La2Sb in No. 139 was studied in r²SCAN (remark: the magnetic order is undecided), where its largest atom-resolved magnetic moment equals 0.21 Bohr magnetons, its μ0M equals 0.10 T, its absolute spin polarisation at the Fermi level equals 13 % and its E(lowest non-FM order) − E(FM) equals 3 meV per magnetic atom.

DyK3As2S8 in No. 15 was studied in HSE06 (remark: 4f levels left out), where its calculated Eg^dir equals 2.88 eV and its calculated fundamental gap including spin–orbit effects equals 2.77 eV.

Ti2PbO6 in No. 12 was studied in G0W0 from r2SCAN, where its calculated fundamental band gap from G₀W₀ equals 2.28 eV.

Within r²SCAN, WHo6O12 in No. 148 is found to have a bulk elastic modulus of 164 GPa.

hexagonal NbB2 was studied in LDA, where its bulk elastic modulus equals 315 GPa.

Within HSE06, wurtz-stannite CdAg2SiS4 is found to have a calculated E_gap of 2.2 eV. In experiments on CdAg2SiS4 (Pmn21), the band gap is 2.56 eV (powder, diffuse reflectance).

Sr8V6O19 in C2/m was studied in r²SCAN (remark: the magnetic order is undecided), where its largest atom-resolved magnetic moment equals 1.00 Bohr magnetons, its μ0M equals 0.22 T, its absolute spin polarisation at the Fermi level equals 100 % and its E(lowest non-FM order) − E(FM) equals -1 meV per magnetic atom.

Within r²SCAN, Re4Zr9B in No. 194 is found to have a magnetization M of 0.0 μB per atom.

Within HSE06, SrIBr in No. 62 is found to have a calculated E_gap of 4.6 eV. Experimentally, it has an optical gap of 5.7 eV (78 K).

GaZnGeAs3 in No. 17 was studied in r²SCAN, where its magnetization M equals 0.0 μB per atom.

In2GeS in No. 122 was studied in r2SCAN+rVV10, where its mass per unit volume equals 5.07 g cm⁻³, its energy above the lowest-energy combination of other phases equals 33 meV atom⁻¹ and its cohesive energy of the solid equals 3.43 eV atom⁻¹.

NiCu6Y2Ba4O15 in No. 38 was studied in a learned potential, on slabs that it relaxed and DFT didn't, where its area-weighted surface energy of the Wulff shape (MLIP-relaxed slabs, no DFT relaxation) equals 1.13 J m⁻², its percentage area of the dominant form in the equilibrium habit, from slabs optimised with a machine-learned interatomic potential and not DFT equals 37 %, its flatness of the Wulff polyhedron based on surface slabs relaxed only with a machine-learned force field equals 1.221, its equilibrium crystal shape (ECS) elongation from MLFF-relaxed slabs without DFT relaxation equals 1.03 and its Wulff shape sphericity (MLIP-relaxed slabs, no DFT relaxation) equals 0.94.